| Compound | Symmetry | System | Method | Remark | Result | lab value |
|---|---|---|---|---|---|---|
| Ge1 Si2 | No. 141 | +2% uniaxial strain parallel to [100] | r2SCAN meta-GGA | - | c-axis lattice parameter 16.38 Å; density 3.373 g/cc; average nearest-neighbor distance 2.380 Å; minimum first-shell coordination distance d$_{min}$ of Si 2.361 Å; maximum first-shell Si–neighbour separation r$_{max}$ 2.416 Å; mean transverse strain ε$_{trans}$ -0.369 % | - |
| CaPbTi2O6 | Pmm2 | - | r2SCAN meta-GGA | doubtful: two programs disagree under PBEsol | c-axis lattice parameter 4.580 Å | - |
| Ag1 Cu1 Ga4 | No. 123 | - | r2SCAN meta-GGA | doubtful | c-axis lattice parameter 6.337 Å | - |
| Ba2 Br3 H3 O3 Sr1 | No. 146 | -1% uniaxial strain parallel to [11$\bar{2}$0] | r2SCAN meta-GGA | - | c-axis lattice parameter 15.42 Å; density 4.267 g/cc; average nearest-neighbor distance 1.827 Å; minimum first-shell coordination distance d$_{min}$ of O 0.967 Å; maximum first-shell O–neighbour separation r$_{max}$ 0.967 Å; mean transverse strain ε$_{trans}$ 0.411 % | - |
| S1 Sc2 | No. 129 | -0.75% (100) biaxial strain | r2SCAN meta-GGA | - | c-axis lattice parameter 9.106 Å; density 3.322 g/cc; average nearest-neighbor distance 2.540 Å; minimum first-shell coordination distance d$_{min}$ of Sc 2.527 Å; maximum first-shell Sc–neighbour separation r$_{max}$ 2.595 Å; (100) out-of-plane strain 0.595 % | - |
| Cr1 F6 Mg1 | No. 148 | - | DFT (PBEsol) | - | c-axis lattice parameter 13.18 Å; density 3.120 g/cc; average nearest-neighbor distance 1.842 Å | c = 13.143 Å |
| Al5 C3 N1 | No. 186 | +3% (10$\bar{1}$0) biaxial strain | r2SCAN meta-GGA | - | c-axis lattice parameter 22.33 Å; density 2.891 g/cc; average nearest-neighbor distance 1.946 Å; minimum first-shell coordination distance d$_{min}$ of Al 1.875 Å; maximum first-shell Al–neighbour separation r$_{max}$ 2.219 Å; (10$\bar{1}$0) out-of-plane strain -1.428 % | unstrained Al5 C3 N1 (P63mc): a = 3.281, c = 21.67 Å (X-ray diffraction), density 3.039 g/cm³ (X-ray density, X-ray diffraction) |
| Co4P4SeS3 | R3 | -1.2% biaxial strain in the (10-10) plane | r2SCAN meta-GGA | - | c-axis lattice parameter 9.299 Å; density 5.583 g/cc; average nearest-neighbor distance 2.190 Å; minimum first-shell coordination distance d$_{min}$ of Co 2.201 Å; maximum first-shell Co–neighbour separation r$_{max}$ 2.330 Å; (10$\bar{1}$0) out-of-plane strain 0.540 % | - |
| Se2 Ta1 | No. 166 | -0.75% uniaxial strain parallel to [11$\bar{2}$0] | r2SCAN+D3(BJ) | - | c-axis lattice parameter 19.25 Å; density 8.420 g/cc; average nearest-neighbor distance 2.587 Å; minimum first-shell coordination distance d$_{min}$ of Se 2.587 Å; maximum first-shell Se–neighbour separation r$_{max}$ 2.591 Å; mean transverse strain ε$_{trans}$ 0.129 % | unstrained Se2 Ta1 (3R, R-3m): a = 3.428, c = 19.1 Å (phase reported at Ta excess x 0.03-0.25); unstrained Se2 Ta1 (CdCl2 type, R-3m): density 8.593 g/cm³ (powder, X-ray density) |
| H2 Li1 N1 | No. 113 | - | r2SCAN+D3(BJ) | doubtful | c-axis lattice parameter 4.552 Å | - |
| C40 VSi2 | P6222 | +1.2% uniaxial strain along [11-20] | r2SCAN meta-GGA | - | c-axis lattice parameter 6.311 Å; density 4.704 g/cc; average nearest-neighbor distance 2.471 Å; minimum first-shell coordination distance d$_{min}$ of Si 2.461 Å; maximum first-shell Si–neighbour separation r$_{max}$ 2.675 Å; mean transverse strain ε$_{trans}$ -0.147 % | unstrained VSi2 (CrSi2 type, P6222): density 4.71 g/cm³ (X-ray density); unstrained VSi2 (hexagonal, CrSi2 type, P6222): a = 4.562, c = 6.359 Å |
| Ga1 Hg1 Se2 | No. 166 | - | r2SCAN meta-GGA | doubtful | c-axis lattice parameter 20.28 Å | - |
| NbWSiC3 | P3m1 | -0.8% biaxial strain in the (10-10) plane | r2SCAN meta-GGA | - | c-axis lattice parameter 8.403 Å; density 7.683 g/cc; average nearest-neighbor distance 1.969 Å; minimum first-shell coordination distance d$_{min}$ of Nb 2.048 Å; maximum first-shell Nb–neighbour separation r$_{max}$ 2.080 Å; (10$\bar{1}$0) out-of-plane strain 0.581 % | - |
| I3 Sn1 Tl1 | No. 148 | - | rVV10 | doubtful | c-axis lattice parameter 23.16 Å | - |
| famatinite (Cu$_{3}$SbS$_{4}$) | - | +1% uniaxial strain parallel to [100] | r2SCAN meta-GGA | - | c-axis lattice parameter 10.70 Å; density 4.713 g/cc; average nearest-neighbor distance 2.308 Å; minimum first-shell coordination distance d$_{min}$ of Cu 2.288 Å; maximum first-shell Cu–neighbour separation r$_{max}$ 2.299 Å; mean transverse strain ε$_{trans}$ -0.394 % | unstrained Cu3SbS4 (famatinite, I-42m): a = 5.385, c = 10.754 Å (300 K), density 4.687 g/cm³ (298 K, mineral, pycnometric) |
| ordered Mg$_{0.5}$Zn$_{0.5}$O | No. 160 | +2.4% (10$\bar{1}$0) biaxial strain | r2SCAN meta-GGA | - | c-axis lattice parameter 16.10 Å; density 4.176 g/cc; average nearest-neighbor distance 1.983 Å; minimum first-shell coordination distance d$_{min}$ of O 1.970 Å; maximum first-shell O–neighbour separation r$_{max}$ 2.002 Å; (10$\bar{1}$0) out-of-plane strain -2.433 % | - |